Calculated properties

* indium gallium zinc oxide [R3m], -4.5% [11-20] uniaxial strain: PET-OMat-S (machine-learned potential) volume 12.0 Å³/atom
* AgCu<sub>5</sub> [F-43m]: DFT-PBEsol lowest optical phonon at the zone centre (negative if imaginary) 52.21 cm⁻¹, electron-phonon coupling constant λ 0.231, electrons' mean free path at 300 K 17.59 nm
* HfFeNiSi2 [I-4m2], -0.8% uniaxial strain along [001]: PET-OMat-S (machine-learned potential) lowest optical phonon at the zone centre (negative if imaginary) 123.9 cm⁻¹
* InCdCaNaBr<sub>6</sub> [R3]: HSE03+SOC computed smallest direct gap 3.343 eV
* B2 FeCo [Pm-3m], (110) in-plane biaxial strain of +1.2%: r2SCAN+rVV10 volume 11.5 Å³/atom; vs expt.: unstrained FeCo (Pm-3m): volume 11.66 Å³/atom (diffraction)
* NbLiS<sub>3</sub> [R3c]: DFT-r2SCAN lowest optical phonon at the zone centre (negative if imaginary) 85.23 cm⁻¹
* La<sub>2</sub>Cu<sub>2</sub>GeZn [P-6m2]: PET-OMat-S (machine-learned potential) (remark: doubtful: the cell is unstable against strain in DFT) elastic constant C44 10.68 GPa, Poisson's ratio (Hill average) 0.373, longitudinal speed of sound in a polycrystal 3.642 km/s, transverse speed of sound in a polycrystal 1.638 km/s, elastic Debye temperature 195.6 K
* Ca<sub>2</sub>NaKBr<sub>6</sub> [R3]: DFT (LDA) hole mass (harmonic mean over directions) 0.871 m_e
* CuYAs [P-6m2]: DFT (LDA) density of states within about 0.2 eV of the Fermi level 0.482 states/eV per atom, mean Fermi velocity 4.627 10⁵ m/s
* BiAg<sub>3</sub>Se<sub>4</sub> [C2/m]: AM05 density of states within about 0.2 eV of the Fermi level 0.366 states/eV per atom
* Mn<sub>2</sub>HfO<sub>6</sub> [P-31m]: SevenNet-0 (machine-learned potential) (remark: not the ground state) volume 10.7 Å³/atom
* AlZr2Ti [P4/mmm]: DFT-r2SCAN resistivity times mean free path, ρλ (in the basal plane) 8.089 10⁻¹⁶ Ω m², resistivity times mean free path, ρλ (along c) 13.95 10⁻¹⁶ Ω m²
* ZrNbRu2 [Fm-3m]: TM volume 16.4 Å³/atom
* InGaN2 [R3m], -1% biaxial strain in the (0001) plane: GFN1-xTB (tight binding) volume 14.7 Å³/atom
* Zr<sub>4</sub>CN<sub>3</sub> [R-3m], shear strain of +3% between the [0001] and [1-100] directions: DFT-PBEsol computed band gap 0.00 eV
* Rh<sub>3</sub>PdTi<sub>4</sub>La<sub>2</sub> [Amm2]: DFT-HSE06 density of states within about 0.4 eV of the Fermi level 0.705 states/eV per atom, highest zone-centre vibration of the computed cell 300.1 cm⁻¹, energy of mixing from LaTi2Rh2 and LaTi2Pd2 in the I4/mmm structure -11.32 meV/atom
* AgLa<sub>2</sub>Si [Pmmm]: DFT-HSE06 computed band gap 0.00 eV
* Sc<sub>2</sub>SSe<sub>2</sub> [Immm], under 3 GPa pressure: MACE-MPA-0 (machine-learned potential) volume 22.0 Å³/atom
* ScTiNbAu [P4mm]: DFT-r2SCAN (remark: without LO-TO splitting) highest zone-center phonon frequency 253 cm-1
* lead monoselenide [I4/mmm], under 2 GPa pressure: r2SCAN+rVV10 (remark: without LO-TO splitting) highest zone-center phonon frequency 160 cm-1
* copper iron diselenide [P-4m2], cell parameters taken from MnFeSe<sub>2</sub>: DFT (LDA) density of states within about 0.2 eV of the Fermi level 0.836 states/eV per atom, mean Fermi velocity 2.341 10⁵ m/s, spin polarisation near the Fermi level -16.18 %, largest spin moment on one atom 2.404 μB
* CsBrF<sub>2</sub> [Pnnm], (010) in-plane biaxial strain of +0.5%: DFT-r2SCAN (remark: without LO-TO splitting) highest zone-center phonon frequency 449 cm-1
* Al3PAs2 [I-4m2]: DFT-r2SCAN formation energy -0.66 eV/atom
* BiBa<sub>4</sub>Sb<sub>3</sub>O<sub>10</sub> [P1]: DFT-PBEsol formation energy -2.08 eV/atom